Li2Pd3B (P4132): theory against experiment

Volume
- calculated, DFT-r2SCAN: 12.94 Å³/atom
- measured: 12.83 Å³/atom (diffraction)

Band gap
- calculated, DFT-r2SCAN: 0.00 eV
- measured: 0 eV (a metal, no gap)